Simulation summary

[DFT-r2SCAN] Pa2Rh6B in Fm-3m: volume = 15.3 Å³ per atom
[DFT-r2SCAN] monoclinic MnBa2O3 in C2/c: volume = 17.4 Å³ per atom; vs lab value: MnBa2O3 (Cc): volume = 17.88 Å³/atom (diffraction)
[DFT-PBE] hexagonal Co3Tc3BP2 in P-62m: volume = 11.2 Å³ per atom
[r2SCAN+D4] monoclinic C4H8N2S2 in C2/c: volume = 9.4 Å³ per atom; vs lab value: volume = 9.57 Å³/atom (273 K, diffraction)
[r2SCAN+U] NaLaNiMoO6 in R3: volume = 11.8 Å³ per atom
[DFT-r2SCAN] monoclinic LaLiP2 in P2_1/m: volume = 20.6 Å³ per atom
[DFT-r2SCAN] RbKPtC2 in P-3m1: volume = 25.1 Å³ per atom
[r2SCAN+U] monoclinic MoVLa2O6 in P2_1/c: volume = 12.8 Å³ per atom
[r2SCAN+D4] rhombohedral AsI3 in R-3: volume = 39.6 Å³ per atom; vs lab value: volume = 40.19 Å³/atom (diffraction)
[optB86b-vdW] SrSiI in P-3m1: volume = 31.7 Å³ per atom
[DFT-PBEsol] trigonal Ta2Ba4O9 in P-3m1: volume = 16.6 Å³ per atom; vs lab value: Ta2Ba4O9 (P63/m): volume = 17.83 Å³/atom (diffraction)
[DFT-r2SCAN] CrBe3 in P63/mmc: volume = 9.1 Å³ per atom
[DFT-r2SCAN] tetragonal ZnCoMnGe in I-4m2: volume = 13.0 Å³ per atom
[DFT-r2SCAN] cubic AlSrKH6 in F-43m: volume = 12.4 Å³ per atom
[DFT-PBE] cubic MgCs2SiO4 in F-43m: volume = 17.9 Å³ per atom
[DFT-r2SCAN] Mg2Ir2Si in C2/c, no spin: volume = 17.2 Å³ per atom
[DFT-r2SCAN] triclinic NbReO10P2 in P-1: volume = 12.4 Å³ per atom
[DFT-PBE] AgRuF7 in Imma: volume = 18.8 Å³ per atom; vs lab value: AgRuF7 (P21/c): volume = 14.41 Å³/atom (diffraction)
[DFT-PBE] orthorhombic InAu3Cs2 in Pmma: volume = 32.3 Å³ per atom
[DFT-r2SCAN] rhombohedral Ag2Lu2CaS5 in R3m: volume = 22.6 Å³ per atom
[DFT-r2SCAN] cubic ZnRhCoFe in F-43m: volume = 12.4 Å³ per atom
[r2SCAN+rVV10] MoHg2P2S2 in P-3m1: volume = 20.8 Å³ per atom
[r2SCAN+U] Rb3Ni2AuF9 in P4/mmm: volume = 15.1 Å³ per atom
[DFT-r2SCAN] orthorhombic BiAuLu in Pnma: volume = 25.0 Å³ per atom
[DFT-r2SCAN] orthorhombic PdK2Te2 in Immm: volume = 32.8 Å³ per atom
[DFT-r2SCAN] rhombohedral Ti4ZrC5 in R-3m: volume = 10.7 Å³ per atom
[r2SCAN+U] CdNiF4 in P21/c: volume = 12.9 Å³ per atom
[r2SCAN+rVV10] triclinic InTlSi2Se6 in P1: volume = 27.1 Å³ per atom
[DFT-r2SCAN] tetragonal InKO2 in I-42d: volume = 17.9 Å³ per atom
[HSEsol] orthorhombic AlNaPoTe in I2_12_12_1: volume = 34.2 Å³ per atom
[r2SCAN+rVV10] monoclinic potassium hexafluoroyttrate: volume = 18.1 Å³ per atom
[DFT-r2SCAN] hexagonal TlYLi in P-62m: volume = 24.0 Å³ per atom